Task: estimate the r2SCAN+rVV10 result for NbVO5 (P21/m).
Answer: mean atomic volume 12 Å³ per atom

Q: What does DFT (r2SCAN) give for ZrVSb (P-3m1) (spin-restricted)?
A: The mean atomic volume is 19 Å³ per atom.

Task: estimate the optB86b-vdW result for SnO (stannous oxide) (Iba2).
Answer: mean atomic volume 20 Å³ per atom
Experimentally, SnO (P4/nmm) has a volume of 17.48 Å³/atom (diffraction).

Task: estimate the DFT (r2SCAN) result for Li7Tl (Fm-3m).
Answer: mean atomic volume 19 Å³ per atom

Task: estimate the r2SCAN+rVV10 result for C15 LuRh2.
Answer: mean atomic volume 17 Å³ per atom
Experimentally, it has a volume of 16.99 Å³/atom (diffraction).

Task: estimate the DFT (r2SCAN) result for NbH (niobium monohydride) (I-4m2).
Answer: mean atomic volume 10 Å³ per atom

Q: What does DFT (r2SCAN) give for 3R-CuRhO2?
A: The mean atomic volume is 12 Å³ per atom.
In experiments on CuRhO2 (R-3m), the volume is 11.71 Å³/atom (diffraction).

Q: What does DFT (PBE) give for K2ZnSb4 (I-42d)?
A: The mean atomic volume is 35 Å³ per atom.

Task: estimate the DFT (r2SCAN) result for Na5Li3Nb8O24 (R3) (spin-restricted).
Answer: mean atomic volume 12 Å³ per atom

Task: estimate the DFT (r2SCAN) result for Ba2In (Pnma).
Answer: mean atomic volume 45 Å³ per atom

Task: estimate the optB86b-vdW result for BiTi2NCl2 (P-3m1).
Answer: mean atomic volume 19 Å³ per atom

Task: estimate the r2SCAN+D4 result for cubic arsenic(III) oxide.
Answer: mean atomic volume 17 Å³ per atom
In the lab, it shows a volume of 16.97 Å³/atom (295 K, diffraction).

Task: estimate the r2SCAN+rVV10 result for Li5BaAu (P4/mmm).
Answer: mean atomic volume 23 Å³ per atom

Task: estimate the DFT (r2SCAN) result for AuSiAs (Pca21).
Answer: mean atomic volume 23 Å³ per atom

Q: What does r2SCAN+rVV10 give for Rb4Sb2O5 (P21/m)?
A: The mean atomic volume is 23 Å³ per atom.

Q: What does DFT (PBEsol) give for Mo2N (dimolybdenum nitride) (Pnnm)?
A: The mean atomic volume is 12 Å³ per atom.
Measurements on Mo2N (I41/amd) find a volume of 11.76 Å³/atom (diffraction).

Q: What does r2SCAN+rVV10 give for K2HgSn (Cmcm)?
A: The mean atomic volume is 36 Å³ per atom.

Task: estimate the rev-vdW-DF2 result for GeCl2 (germanium(II) chloride) (P4122).
Answer: mean atomic volume 28 Å³ per atom

Q: What does r2SCAN+rVV10 give for Ta6PdAl (Pm-3)?
A: The mean atomic volume is 17 Å³ per atom.

Task: estimate the DFT (r2SCAN) result for Sr2Mg(BO3)2 (C2/m).
Answer: mean atomic volume 11 Å³ per atom
In experiments on Sr2Mg(BO3)2 (C2/m), the volume is 11.35 Å³/atom (113 K, diffraction).

Task: estimate the r2SCAN+rVV10 result for K3Cu3Ta2S8 (C2/c).
Answer: mean atomic volume 24 Å³ per atom

Task: estimate the HSE06+D3 result for ZrSnS3 (Pnma).
Answer: mean atomic volume 23 Å³ per atom
In experiments on it, the volume is 23.63 Å³/atom (295 K, diffraction).

Task: estimate the DFT (r2SCAN) result for PbCuScS3 (Cmcm).
Answer: mean atomic volume 20 Å³ per atom

Q: What does r2SCAN+rVV10 give for Cs2TeSe2S2 (C2/m)?
A: The mean atomic volume is 33 Å³ per atom.

Q: What does hybrid DFT (HSE06) give for kyawthuite (bismuth antimonate) (C2/c)?
A: The mean atomic volume is 13 Å³ per atom.
In the lab, BiSbO4 (C2/c) shows a volume of 12.86 Å³/atom (293 K, diffraction).

Q: What does DFT (PBE) give for MgIrAl2 (P42/mnm)?
A: The mean atomic volume is 18 Å³ per atom.

Q: What does DFT (r2SCAN) give for Y2ScZrSb2 (P-4m2)?
A: The mean atomic volume is 26 Å³ per atom.

Q: What does DFT (r2SCAN) give for gamma′-vanadia (spin-restricted)?
A: The mean atomic volume is 14 Å³ per atom.
In the lab, V2O5 (Pmmn) shows a volume of 12.65 Å³/atom (diffraction).

Task: estimate the r2SCAN+rVV10 result for Pb(IO3)2 (lead(II) iodate) (Pbcn).
Answer: mean atomic volume 15 Å³ per atom

Q: What does DFT (r2SCAN) give for Ca2MgCd2 (I4/mmm)?
A: The mean atomic volume is 27 Å³ per atom.

Q: What does DFT-LDA give for NbMoIrPt (Pmm2)?
A: The mean atomic volume is 15 Å³ per atom.

Q: What does DFT (r2SCAN) give for BaRh2GeAs (I4mm)?
A: The mean atomic volume is 22 Å³ per atom.